First-principles data

1. orthorhombic SnO (tin monoxide) (Pbcm), 2D form, layer count 1: vdW-DF-cx ΔHf -1.3 eV atom⁻¹
2. zincblende gallium phosphide (F-43m): DFT-LDA νH 0.241, longitudinal sound speed in the polycrystalline material 6.245 km s⁻¹, aggregate shear-wave velocity VS 3.648 km s⁻¹, Debye temperature ΘD from the average sound velocity 445.9 K [experimental value: Poisson's ratio = 0.244 (isotropic average of measured elastic constants), longitudinal speed of sound = 6.32 km/s (298 K), transverse speed of sound = 3.75 km/s, Debye temperature = 446 K (300 K)]